When SnGeSi (space group P3m1) is calculated with DFT (PBE), the density of states within about 0.2 eV of the Fermi energy is 0.042 states/eV per atom.
We ran DFT (PBE) on C54 TiSi2 (space group Fddd) and found that its cell length a is 4.802 angstrom, its cell length b is 8.262 angstrom, its lattice parameter c is 8.567 angstrom, its density ρ is 4.066 g/cm^3, its average distance from each atom to its closest neighbor is 2.542 angstrom and its smallest first-neighbour distance of silicon is 2.534 angstrom. Experimentally, it has a = 4.8, b = 8.268, c = 8.552 Å (diffraction, on the paper's own axes) and a density of 4.15 g/cm³ (orthorhombic, theoretical density).
We ran DFT (LDA) on Sn2GeSiN4 (space group Pmc21) and found that its atomic volume is 12.9 Å3/atom.
When SnPbSi2O8 (space group Pmmm) is calculated with PBE0@PBE, the calculated VBM–CBM gap is 2.46 eV.
We ran WC on PdNi3Si8 (space group P4/mmm) (remark: doubtful: it includes the strain energy of another functional's geometry) and found that its ΔHf is -0.37 eV/atom.
We ran DFT (PBEsol) on Au6SnGe (space group Pmm2) (-2.4% equibiaxial strain in (001)) and found that its atomic volume is 17.7 Å3/atom.
When HFeSe2 (space group Pnnm) (+4.5% equibiaxial strain in (100)) is calculated with DFT (LDA), the density of states within about 0.2 eV of the Fermi energy is 0.544 states/eV per atom, the electron spin polarization in an energy window around EF is 14.13 %, the largest local magnetic moment (spin contribution) is 0.760 μ_B, the E_strain is 28.86 meV/atom and the average in-plane stress (σxx + σyy)/2 (tensile > 0) is 7.425 GPa.
When InAlN2 (space group P3m1) is calculated with PET-OMat-S (machine-learned potential), the ΔHf is -0.59 eV/atom.
We ran PBE+D3 on Cu6SnSb (space group Pmm2) (+3% uniaxial strain along [001]) and found that its atomic volume is 14.2 Å3/atom.
We ran HSE06@PBE on alpha-silicon nitride (-1.5% equibiaxial strain in (0001)) and found that its calculated VBM–CBM gap is 6.39 eV. When unstrained Si3N4 (P31c) is measured, the optical gap is 5.6 eV (powder, diffuse reflectance edge).
When Mo2SSe2Te (space group P3m1) (+0.5% equibiaxial strain in (0001)) is calculated with DFT (LDA), the calculated VBM–CBM gap is 0.29 eV.
We ran SevenNet-l3i5 (machine-learned potential) on WRe (space group Cmmm) (-2% biaxial strain in the (100) plane) and found that its atomic volume is 15.5 Å3/atom.
When lithium bismuthate (space group R-3c) is calculated with SevenNet-0 (machine-learned potential), the lowest q = 0 optical phonon frequency ν_opt (minus sign if imaginary) is -166.2 cm⁻¹.
When CuAl3 (space group R-3m) is calculated with DFT (PBE) (remark: doubtful), the Fermi-surface average of vF is 9.192 10⁵ m/s.
When PbCdSSe (space group P3m1) (-0.5% uniaxial strain along [11-20]) is calculated with SCAN, the harmonic mean of the directional hole effective masses is 0.516 m_e.
When rock salt titanium carbide (space group Fm-3m) is calculated with AM05, the ΔHf is -0.88 eV/atom. In experiments on TiC (Fm-3m), the formation enthalpy is -184.1 kJ/mol (298.15 K, oxygen bomb calorimetry).